## scheelite LuO₄V (101), 9.0 Å film
AM05 results
ionisation energy: 5.9 eV

## PdIrTe3 (Cmc21), (110) surface, 8.0 Å film
HSE06 hybrid DFT results
density of states within about 0.2 eV of the Fermi energy: 0.337 states/eV per atom

## Np₄OS₃ (Pm3̄m)
HSE06 hybrid DFT results
magnetic moment: 2.1 μB per atom

## Hf₂O₈TiZr (P4̄2m)
r2SCAN meta-GGA results
calculated widest gap in the density of states around EF: 3.842 eV
calculated occupied-unoccupied gap: 3.842 eV

## Co₈Sc₃Sn (P3m1)
r2SCAN meta-GGA results
a-axis lattice constant: 4.850 angstrom
lattice parameter c: 8.109 angstrom

## HfPtS2Se2 (P3m1), neutral Li interstitial, 24-atom cell
r2SCAN+D3(BJ) results
largest host-atom relaxation distance: 0.129 angstrom

## Sc4Cu4PO7 (P-6m2), middle pair
r2SCAN meta-GGA results
shortest P–P distance: 3.811 angstrom

## CaGeTa (101) (P4/nmm), 14.3 Å film
DFT (PBEsol) results
surface energy σ: 1.8 J m-2

## Y4InGa3Al8 (I4/mmm)
DFT (PBEsol) results
density of states within about 0.4 eV of the Fermi energy: 0.341 states/eV per atom
Hill-averaged shear modulus GH: 56.78 GPa
aggregate Young's modulus Y (VRH): 136.6 GPa
highest Gamma-point phonon wavenumber of the calculated cell: 287.9 cm-1
ΔE_mix vs. P4/mmm YGaAl₂ and P4/mmm YInAl₂: 2.988 meV/atom
Poisson's ratio (Voigt–Reuss–Hill average): 0.203

## RhCoRu2Ni2 (Cm)
HSE06 hybrid DFT results
remark: doubtful: it includes the strain energy of another functional's geometry
ΔE_mix vs. Amm2 RhCo₃Ni₂ and Amm2 RhRu₃Ni₂: -73.47 meV/atom

## Al₁₂W (Im3̄), substitutional Rh on the W site (Rh_{W}), 1 in 4
DFT (PBEsol) results
remark: doubtful
substitution energy E_sub: -1.6 eV

## AlAuLa (Imm2)
r2SCAN meta-GGA results
calculated bandgap energy: 0.0 eV

## InPSZn (112̄0) (R3m), 16.0 Å film
HSE06 hybrid DFT results
E_vac − E_CBM: 3.7 eV

## Al₂Co₃GaIn (C2/m)
r2SCAN meta-GGA results
magnetic moment: 0.2 μB per atom

## AgNa₂P (Cmcm), substitutional Cd on the Na site (Cd_{Na}), 1 in 16
MS1 results
remark: doubtful: it includes the strain energy of another functional's geometry
substitution energy E_sub: 1.4 eV

## C₄Hf₄Zr (I4/m), substitutional N on the C site (N_{C}), 1 in 16
DFT (PBEsol) results
remark: doubtful: two programs disagree under PBEsol
substitution energy E_sub: -2.1 eV

## LiYF4 (I41/a), neutral Y vacancy, 24-atom cell, from the pure elements
r2SCAN meta-GGA results
remark: doubtful: the cell, or its vacuum, may be too small for this result
E_form: 20.8 eV

## In₂N₆Sc₃Y (P3m1)
HSE06 hybrid DFT results
calculated widest gap in the density of states around EF: 1.538 eV
calculated occupied-unoccupied gap: 1.538 eV

## Al₃As₃GaSb (Cm)
DFT (PBEsol) results
hole effective mass mh* harmonically averaged over directions: 0.203 m0
ΔE_mix vs. Pm Ga₄As₃Sb and Pm Al₄As₃Sb: 1.786 meV/atom

## Ge₅Se₂Sn₂Te₅ (Cm), neutral missing Te atom (v_{Te}) (site 1 of 5), 42-atom cell
CAM-B3LYP+SOC results
calculated widest gap in the density of states around EF: 2.631 eV
calculated occupied-unoccupied gap: 2.631 eV

## wurtz-stannite Cu₂MgS₄Si, substitutional Sr on the Mg site (Sr_{Mg}), 1 in 4
HSE06 hybrid DFT results
calculated widest gap in the density of states around EF: 3.066 eV
calculated occupied-unoccupied gap: 3.066 eV
experiment: undoped Cu2MgS4Si (Pmn21): band gap 3.2 eV (powder, UV/Vis/NIR diffuse reflectance)

## GaPd₂Sr₂ (100) (Immm), 8.6 Å film
MACE-MPA-0 (machine-learned potential) results
surface energy σ: 0.7 J m-2

## Pd2PtGe2 (Cmc21), (010) surface, 20.4 Å film
MS-B86bl results
density of states within about 0.2 eV of the Fermi energy: 0.291 states/eV per atom

## AlNbRh₂, (110) surface slab, about 8 Å thick, with Cd for the outermost Al
HISS results
workfunction: 4.5 eV